DFT results

compound	space group	case	measured	theory	remark	volume [A^3/atom]
magnesium germanium nitride	P3m1, No. 156	-	-	PBE+D3(BJ)	-	12.3
Mn-Fe-Pd compound MnFePd<sub>6</sub>	Fm-3m, No. 225	-	-	SevenNet-l3i5 (machine-learned potential)	-	14.8
CoPd3Si4	Pm	+2.4% biaxial strain in the (001) plane	-	PET-MAD-S 1.6 (machine-learned potential)	-	14.3
InBa2NbO6	P4/mmm	at 3 GPa	-	r²SCAN	-	14.2
tantalum sulfide (Ta<sub>2</sub>S<sub>5</sub>)	I4/mmm, No. 139	-	-	PET-OMAD-S (machine-learned potential)	-	33.3
niobium tungsten oxide (NbW<sub>3</sub>O<sub>8</sub>)	Cm, No. 8	-	-	MACE-MPA-0 (machine-learned potential)	-	14.8
cubic niobium nitride	-	-	volume 10.57 Å³/atom (diffraction)	RPBE	-	10.9
Bi2O2Te	I4/mmm	-	-	GGA-PBE	-	21.2
14H-silicon carbide	-	(10-10) biaxial strain, ε = -3%	unstrained SiC (P3m1): volume 10.35 Å³/atom (diffraction)	Vashishta (force field)	-	9.9
AlAs<sub>2</sub>Ga<sub>2</sub>N	P3m1, No. 156	-	-	r²SCAN	-	18.4
YAgOSe	R3m	-	-	GGA-PBEsol	-	18.1
Ni-In-Bi compound Ni<sub>2</sub>InBi	P4mm, No. 99	pressurized to 4 GPa	-	GGA-PBE	-	17.9
tetragonal zirconia	-	-	volume 11.13 Å³/atom (diffraction)	MACE-MPA-0 (machine-learned potential)	-	11.8
indium antimonide	Cmcm, No. 63	-	InSb (F-43m): volume 33.98 Å³/atom (diffraction)	SevenNet-0 (machine-learned potential)	doubtful	30.0
GaInSeTe	Fmmm, No. 69	-	-	GGA-PBE	-	29.2
B2 NbRu	Pm-3m	-	volume 16.14 Å³/atom (diffraction)	revPBE	-	16.2
manganese cobalt nitride (Mn<sub>2</sub>Co<sub>2</sub>N)	Cmmm, No. 65	-	-	GGA-PBEsol	-	10.0
GePb<sub>2</sub>Se<sub>3</sub>	P-3m1, No. 164	-	-	MACE-MPA-0 (machine-learned potential)	-	27.5
SeMoO6	P4/mmm	-	-	GGA-PBE	-	13.4
Al2TeSe	Cm	-	-	optB88-vdW	-	29.0
Sr2TiGeO6	Fm-3m	-	-	MACE-MPA-0 (machine-learned potential)	-	11.8
GeSi<sub>4</sub>Sn	Imm2, No. 44	(001) biaxial strain, ε = -2.25%	-	GFN1-xTB (tight binding)	-	23.4
B2 TiRu	Pm-3m	-	volume 14.47 Å³/atom (diffraction)	PBE+rVV10L	-	14.5
gold copper iodide (Au<sub>3</sub>CuI<sub>4</sub>)	R-3m, No. 166	-	-	GGA-PBE	-	26.6